First-principles data

Au2S3 [Fdd2]
functional: RPBE
volume: 22.6 Å3/atom

AgPb3 [I4/mmm], biaxial ε_∥ = +0.75%, (100) plane
functional: DFT-PBEsol
volume: 26.6 Å3/atom

Ba2CaOsO6 [Fm-3m]
functional: DFT-PBE
volume: 15.0 Å3/atom
observed: volume 14.60 Å³/atom (diffraction)

Cd2SeTe [P2]
functional: MACE-MPA-0 (machine-learned potential)
volume: 29.3 Å3/atom

YZr2Ni3Al3 [Amm2]
functional: PET-OMat-S (machine-learned potential)
volume: 16.7 Å3/atom

Cd5SSe4 [R3m]
functional: MACE-MPA-0 (machine-learned potential)
volume: 29.4 Å3/atom

ordered Zr0.5Ti0.5Pb [Pmma], uniaxial [100] strain of +1%
functional: PET-OMat-S (machine-learned potential)
volume: 23.0 Å3/atom

SnSi6C3 [Cm]
functional: DFT-PBEsol
volume: 13.7 Å3/atom

ordered Sn0.5Ge0.5O2 [Pmn2_1], uniaxial [100] strain of -1%
functional: rigid-ion Morse (force field)
volume: 10.6 Å3/atom

Cd2Zn2Se2TeS [P31m]
functional: Stillinger-Weber (force field)
volume: 25.8 Å3/atom

CaN2 [I4/mmm]
functional: DFT-PBE
volume: 13.0 Å3/atom

ordered Ba0.5Sr0.5O [P4/mmm]
functional: MACE-MPA-0 (machine-learned potential)
volume: 19.8 Å3/atom

GeSiO4 [P21/c], +2.4% biaxial strain in the (010) plane
functional: rigid-ion Morse (force field)
volume: 9.1 Å3/atom

TaMoS4 [P-6m2], biaxial ε_∥ = -3.6%, (0001) plane
functional: PBE+D3(BJ)
volume: 16.9 Å3/atom

cobalt monoboride (CoB) [Pnma]
functional: DFT-r2SCAN
volume: 7.6 Å3/atom
observed: volume 7.86 Å³/atom (diffraction)

SnSi2 [Imm2]
functional: LAK
volume: 25.4 Å3/atom

Mg2Hg2SeTe3 [Fmm2]
functional: DFT-r2SCAN
volume: 32.8 Å3/atom

Gd2Cu4Ge3Si [P4mm]
functional: PBE+U
volume: 17.1 Å3/atom

ordered Hg0.5Zn0.5Te [P3m1], biaxial ε_∥ = +1.5%, (0001) plane
functional: PET-OMAD-S (machine-learned potential)
volume: 31.8 Å3/atom

indium oxide (In2O3) [P-4m2]
functional: DFT-r2SCAN
volume: 14.1 Å3/atom
observed: In2O3 (R-3c): volume 12.61 Å³/atom (diffraction)

platinum disulfide (PtS2) [Pa-3]
functional: optB88-vdW
volume: 17.4 Å3/atom
observed: PtS2 (P-3m1): volume 18.26 Å³/atom (diffraction)

ThPd2Si2 [I4/mmm], biaxial ε_∥ = +0.8%, (001) plane
functional: DFT-r2SCAN
volume: 18.0 Å3/atom

ordered Si0.5Ge0.5 [P-6m2], biaxial ε_∥ = -1%, (10-10) plane
functional: Tersoff (force field)
volume: 21.0 Å3/atom

Hf3Zr [Pmm2], +1.2% biaxial strain in the (010) plane
functional: PET-OMat-S (machine-learned potential)
volume: 23.0 Å3/atom

Ag5NI2 [R-3m]
functional: DFT-PBE
volume: 23.7 Å3/atom

TiTaCo2Al8 [Imm2]
functional: PET-OMat-S (machine-learned potential)
volume: 14.6 Å3/atom

NiSi [Pmmn], +3.6% biaxial strain in the (001) plane
functional: DFT-PBE
volume: 12.4 Å3/atom
observed: unstrained NiSi (Pnma): volume 12.09 Å³/atom (diffraction)

Th3Ge2 [P4/mbm]
functional: DFT-PBEsol
volume: 25.5 Å3/atom
observed: volume 26.51 Å³/atom (diffraction)

rutile-type iridium oxide, biaxial ε_∥ = -0.75%, (001) plane
functional: PET-OMat-S (machine-learned potential)
volume: 10.9 Å3/atom
observed: unstrained IrO2 (P42/mnm): volume 10.68 Å³/atom (diffraction)

delafossite CuInO2 [R-3m], -0.5% biaxial strain in the (10-10) plane
functional: DFT-PBEsol
volume: 13.6 Å3/atom
observed: unstrained CuInO2 (R-3m): volume 13.60 Å³/atom (diffraction)

gallium phosphide (GaP)
functional: DFT (LDA)
volume: 19.6 Å3/atom
observed: volume 20.24 Å³/atom (diffraction)

Ga2PN [P-4m2], at 8 GPa
functional: DFT-PBEsol
volume: 14.5 Å3/atom